{"formula": "VO₂ (vanadium(IV) oxide)", "sg": "Cmcm", "xc": "PBEsol", "volume [Å³/atom]": 11, "measured": "VO2 (P21/c): volume 9.84 Å³/atom (diffraction)"}
{"formula": "chalcopyrite BCuSe₂", "xc": "HSE06", "computed band gap [eV]": 2.4}
{"formula": "Al₅Cu₂Ni₂Rh", "sg": "P4mm", "xc": "r²SCAN", "bulk modulus [GPa]": 165}
{"formula": "ordered SnSe₀.₅Te₀.₅", "sg": "P4/mmm", "case": "fixed Ge₂SeTe cell", "xc": "MVS", "density of states within about 0.2 eV of the Fermi level [states/eV per atom]": 0.143}